First-principles data

formula  symmetry  system  method  remark  result  experiment
Pt2S2SeTe  Cm  -3% uniaxial strain along [100], other dimensions held  PET-OMat-S (machine-learned potential)  doubtful: it relaxed to a cell whose proportions differ from the given one's by over 8%  energy relative to the unstrained structure 2.614 meV/atom; applied uniaxial stress (σ > 0 for tension) -1.315 GPa  -
Tl2FeF5 (thallium iron fluoride)  No. 15  -  r2SCAN  -  total magnetic moment per atom 0.00 μB/atom  -
Ag4BaN2 (silver barium nitride)  No. 141  -  PET-MAD-S 1.6 (machine-learned potential)  -  volume per atom 19.0 Å3/atom  -
ordered GeS0.25Se0.75  No. 6  (001) biaxial strain, ε = +2%  LDA  -  directionally averaged hole effective mass (harmonic mean) 0.575 m₀; energy relative to the unstrained structure 5.511 meV/atom; average in-plane normal stress (+ tensile, − compressive) 1.973 GPa  -
Pb4AgO4Cl  -  sheet, biaxial in-plane strain ε = +1%  HSE06  -  ionization potential (IP) 6.43 eV  -
PdNiGe2 (palladium nickel germanide)  No. 26  under uniaxial strain of -0.75% in the [010] direction  PW91  -  average DOS within approximately ±0.2 eV of the Fermi level 0.254 states/eV per atom  -
PbGeSi  No. 156  -  MACE-MPA-0 (machine-learned potential)  -  lowest zone-centre optic mode frequency (negative when imaginary) 18.66 cm^-1  -
Ru2FeV  Fm-3m  -  LDA  -  average DOS within approximately ±0.2 eV of the Fermi level 1.122 states/eV per atom; mean Fermi velocity ⟨vF⟩ 2.948 10⁵ m/s; spin polarization near the Fermi level -12.15 %; largest on-site spin moment 2.724 Bohr magnetons  -
ZrPtSi  F-43m  -  GW (G₀W₀@PBE)  -  theoretical minimum direct energy gap 2.423 eV  -
MnPt6Si (manganese platinum silicide)  No. 123  -  PBEsol  not the ground state  E_f -0.34 eV atom⁻¹  -
intermetallic Mo2RhCoAl4  No. 166  P = 12 GPa  PBEsol  -  average DOS within approximately ±0.2 eV of the Fermi level 1.186 states/eV per atom; largest on-site spin moment 0.911 Bohr magnetons  -
Al8AsP3Sb4  No. 160  uniaxially strained by +3% along [11-20], zero transverse strain  PBEsol  -  ⟨dNN⟩ 2.477 angstrom; shortest P–neighbor distance in the first coordination shell 2.391 angstrom; longest P–X distance (X = first-shell neighbor) 2.526 angstrom  -
SrAs2O6  No. 162  P = 2 GPa  PET-OMat-S (machine-learned potential)  -  lowest zone-centre optic mode frequency (negative when imaginary) 122.7 cm^-1  -
O3-CoNaO2  No. 166  P = 20 GPa  PBE  -  directionally averaged hole effective mass (harmonic mean) 3.466 m₀  -
Zr3Nb2C5 (zirconium niobium carbide)  No. 139  keeping the Ta3Nb2C5 lattice  PBE  -  theoretical bandgap 0.00 eV  -
Al2In4P5Sb  No. 6  -  PBEsol  -  E_f -0.25 eV atom⁻¹  -
intermetallic LiAlPtSn  No. 216  -  MACE-MPA-0 (machine-learned potential)  -  E_f -0.52 eV atom⁻¹  -
LiBe2SiGe  P4/nmm  -1.5% biaxial strain in the (001) plane  PBEsol  doubtful  average DOS within approximately ±0.2 eV of the Fermi level 0.205 states/eV per atom  -
Pb2FeNbO6 (lead iron niobium oxide)  No. 123  (001) biaxial strain, ε = +1.6%  r2SCAN  -  lattice constant a 4.050 angstrom; lattice parameter c 7.973 angstrom; theoretical density 8.369 g/cc; ⟨dNN⟩ 2.133 angstrom; shortest Fe–neighbor distance in the first coordination shell 2.025 angstrom; longest Fe–X distance (X = first-shell neighbor) 2.031 angstrom  unstrained PbNb0.5Fe0.5O3 (alloy, rhombohedral perovskite, R3m): density = 8.47 g/cm³ (ceramic, 298 K, X-ray density, X-ray diffraction)
ordered W0.25Mo0.75N  No. 186  -  PBEsol  -  volume per atom 9.9 Å3/atom  -
HfZr2CrN4 (hafnium zirconium chromium nitride)  No. 12  -  PET-OMat-S (machine-learned potential)  -  volume per atom 11.3 Å3/atom  -
InGaAl4Sb6 (indium gallium aluminum antimonide)  No. 156  (0001) biaxial strain, ε = -0.8%  PET-OMat-S (machine-learned potential)  -  energy relative to the unstrained structure 1.269 meV/atom; average in-plane normal stress (+ tensile, − compressive) -0.826 GPa  -
YPtSb (yttrium platinum antimonide)  No. 216  -  LDA  without LO-TO splitting  maximum zone-center phonon frequency (no LO-TO splitting) 191 cm^-1  -
As4S4TeSe  No. 44  under uniaxial strain of -1.5% in the [100] direction  LDA  doubtful: it relaxed to a cell whose proportions differ from the given one's by over 8%  energy relative to the unstrained structure 1.708 meV/atom; applied uniaxial stress (σ > 0 for tension) -1.582 GPa  -
Cs5RbI6 (cesium rubidium iodide)  No. 164  -  PBEsol  -  E_f -1.70 eV atom⁻¹  -
AlB5N6  No. 187  P = 1 GPa  HSE06@PBE  -  theoretical bandgap 5.13 eV  -
HfZrSe4  Pmmn  -  PBE  -  E_f -1.06 eV atom⁻¹  -
Cu  Im-3m  at 9 GPa  SevenNet-l3i5 (machine-learned potential)  -  volume per atom 11.3 Å3/atom  Cu (Fm-3m) at ambient pressure: volume = 11.50 Å³/atom (diffraction)
ordered InP0.75As0.25  No. 8  -  GFN1-xTB (tight binding)  -  B0 64 GPa  -
CdNi4O7 (cadmium nickel oxide)  No. 15  -  PBE+U  -  theoretical Eg sampled on the k-grid (possibly larger than the full-zone gap, set to 0 when less than 0.1 eV) 0.15 eV  -
ferroelectric NbLiO3  -  under uniaxial strain of +2% in the [11-20] direction  r2SCAN+rVV10  -  theoretical bandgap 3.78 eV  unstrained NbLiO3 (trigonal, R3c): band gap = 4.2 eV (single crystal)
Mg2GeZnS4  No. 99  under +1.5% shear between [100] and [001]  r2SCAN  doubtful: the cells may differ in a second way, such as a distortion that only some of them made, so their differences needn't come from the stated change  ⟨dNN⟩ 2.509 angstrom; shortest Ge–neighbor distance in the first coordination shell 2.495 angstrom  -